DFT results

ZnAl$_{2}$SiN$_{4}$ (#26) was studied in DFT-r2SCAN, where its bulk elastic modulus equals 213 GPa.

Pd$_{2}$Cu$_{3}$ (#139) was studied in r2SCAN, harmonic, where its min ω$_{opt}$(Γ) (r2SCAN, < 0 if imaginary) equals 117 1/cm, its ω$_{max}$(Γ) (r2SCAN, no LO-TO splitting) equals 225 1/cm, its r2SCAN minimum phonon frequency ω$_{min}$ over cell-doubling modes (< 0 if imaginary) equals 33 1/cm, its largest imaginary phonon frequency (r2SCAN, given as negative, 0 if none) equals 0 1/cm, its max. phonon freq. (r2SCAN) equals 242 1/cm and its r²SCAN mean phonon frequency equals 157 1/cm.

Within DFT-r2SCAN, ScOF (scandium oxyfluoride) (#31) is found to have a volume of 11 A^3/atom. In experiments on ScOF (P21/c), the volume is 11.46 Å³/atom (diffraction).

Within DFT-r2SCAN, ZrAuGa (F-43m) is found to have a signed distance to the hull of all other phases (positive above) of 31 meV per atom.

Within DFT-HSE06, HgTaO3 (P-4c2) is found to have a calculated band gap E$_{g}$ of 4.5 eV.

Within DFT-HSE06, chalcopyrite BeGeN$_{2}$ (temperature: 300) is found to have a largest principal value of the lattice thermal conductivity tensor at room temperature (HSE06, phonon BTE) of 91.67 W/mK, a direction-averaged LTC in the isotopically pure limit at room temperature (phonon BTE at the HSE06 level) of 99.80 W/mK, a 4-phonon scattering normalised by total scattering for heat-transporting modes at room temperature (phonon Boltzmann equation, HSE06 hybrid DFT) of 1.2 %, a mean free path above which phonons carry half of the heat at room temperature (Boltzmann transport, HSE06) of 263.3 nm, a phonon thermal conductivity along a at room temperature from the BTE with HSE06 force constants of 77.32 W/mK and a lattice thermal conductivity along the b axis at room temperature from the Boltzmann transport equation with HSE06 of 77.32 W/mK.

A (001) slab of AgTiO(AsO$_{4}$) (#33) was studied in r2SCAN+rVV10, where its surface energy equals 0.9 J m⁻².

A (010) slab of SrGa$_{2}$O$_{4}$ (strontium gallate) (#11) was studied in DFT-r2SCAN, where its surface energy equals 0.8 J m⁻².

the HfTa$_{2}$N(001) surface (#129) was studied in DFT-r2SCAN, where its workfunction equals 3.0 eV.

the Na$_{4}$Cl(01$\bar{1}$8) surface (#166) was studied in DFT-r2SCAN (remark: perhaps lowered by a distortion), where its surface energy equals 0.2 J m⁻².

Within r2SCAN+rVV10, TlTe3 (Im-3m) is found to have a modulus of rigidity (G) of 12 GPa and a Young's modulus of 34 GPa.

Nb4C2NCl2 (P-3m1) (spin-orbit: if heavy) was studied in anisotropic Eliashberg theory in r2SCAN, where its superconducting transition temperature from anisotropic Eliashberg theory in r2SCAN, including any correction for spin-orbit coupling equals 19.3 K.

Within DFT-r2SCAN, LaNiGa$_{2}$ (#12) is found to have a volume of 20 A^3/atom.

Within DFT-r2SCAN, TiTa$_{3}$C$_{4}$ (#221) is found to have an E$_{f}$ of -0.8 eV/atom.

Within strained cells' levels (r2SCAN, without spin-orbit coupling), Sc$_{3}$Au$_{3}$Sb$_{4}$ (#220) (temperature: 300, bands: hse06, carriers: holes, doping: 19) is found to have a valence-band deformation potential of 0.6 eV.

Sr$_{2}$LaAlGe$_{2}$O$_{9}$ (#156) (wavelength: 248, thickness: 2000, diameter: 50, bias: 3, gap: G0W0, bands: semilocal) was studied in G0W0 from r2SCAN, with r2SCAN's spin-orbit correction, where its calculated absorber energy bandgap (E$_{g}$) in the photodiode equals 4.46 eV.

Within DFT-HSE06, Ti3SnO8 (P-4m2) is found to have an E$_{f}$ of -2.8 eV/atom.

Within DFT-r2SCAN, Cu$_{2}$CdGeSe$_{2}$S$_{2}$ (#5) is found to have a modulus of rigidity (G) of 27 GPa and a Young's modulus of 72 GPa.

Within PBE0, of the electrons alone, at long wavelengths, BeCl$_{2}$ (beryllium chloride) (#205) is found to have an optical index n of 1.563 and a linear birefringence of 0.000. Experiment gives BeCl2 (phase not stated) a refractive index of 1.719 (293 K).

Cs$_{5}$RbIn$_{2}$Bi$_{2}$As$_{2}$ (#8) was studied in r2SCAN+rVV10, where its bulk elastic modulus equals 14 GPa.

YTh$_{3}$C$_{2}$As$_{2}$ (#160) was studied in DFT-r2SCAN, where its crystal density equals 8.84 g/cm3, its signed distance to the hull of all other phases (positive above) equals 37 meV per atom, its E$_{coh}$ equals 6.40 eV/atom and its density of states at the Fermi energy equals 0.23 per eV per atom.

α-titanium nitride bromide (#59) was studied in r2SCAN+rVV10, where its maximum directional lattice thermal conductivity at room temperature from the Boltzmann transport equation with r2SCAN equals 17.57 W/mK.

Within DFT-r2SCAN, V$_{2}$IrC (#166) is found to have a crystal density of 11.13 g/cm3, a signed distance to the hull of all other phases (positive above) of 33 meV per atom, an E$_{coh}$ of 6.62 eV/atom and a density of states at the Fermi energy of 0.75 per eV per atom.

Within DFT-r2SCAN, TaNbMo$_{2}$C$_{2}$N$_{2}$ (#25) is found to have a crystal density of 10.15 g/cm3, a signed distance to the hull of all other phases (positive above) of 28 meV per atom and a density of states at the Fermi energy of 0.15 per eV per atom.

Within derived from AMSET without the carriers' screening of phonons (r2SCAN's bands fitted to HSE06's, with spin-orbit coupling), and from the phonons' Boltzmann equation (r2SCAN), Zn$_{2}$AuAlTe$_{4}$ (#121) (temperature: 600, bands: hse06, carriers: holes, doping: 19) is found to have a peak p-type ZT at 600 K with the lattice thermal conductivity scaled from 300 K of 0.87.

MgTe$_{2}$ (magnesium ditelluride) (#58) was studied in r2SCAN+rVV10, where its volume equals 30 A^3/atom. In the lab, MgTe2 (Pa-3) shows a volume of 28.89 Å³/atom (diffraction).

Within r2SCAN+DMFT at 600 K with a fixed double counting, paramagnetic, with an assumed rate for phonons, CoPt$_{2}$ (#141) is found to have a DMFT resistivity at 600 K of 39 μΩ cm.

Cu$_{2}$SiTe$_{2}$Se (#36) was studied in DFT-r2SCAN, where its EPC constant λ at a p-type doping level of 0.1 holes/atom (r2SCAN) equals 0.27, its logarithmic average phonon frequency ω$_{log}$ at 0.1 holes per atom in r2SCAN equals 10.5 meV, its anisotropic T$_{c}$ at a doping of 0.1 holes per atom (r2SCAN) equals 0.0 K and its SC transition temperature (r2SCAN, hole-doped, 0.1 h⁺/atom) equals 0.0 K.

Li3Hf2TaIr2PtGa2Si (Cm) was studied in DFT-r2SCAN, where its volume equals 15 A^3/atom.

Within DFT-r2SCAN, TiPt$_{5}$Hg$_{2}$ (#123) is found to have a crystal density of 18.08 g/cm3, a signed distance to the hull of all other phases (positive above) of 62 meV per atom, an E$_{coh}$ of 4.71 eV/atom and a density of states at the Fermi energy of 0.19 per eV per atom.

Within DFT-r2SCAN, SrAg$_{2}$SiS$_{4}$ (#121) is found to have a volume of 22 A^3/atom.

the TlGaGeSiO$_{6}$(001) surface (#88) was studied in DFT-r2SCAN, where its surface energy equals 0.9 J m⁻².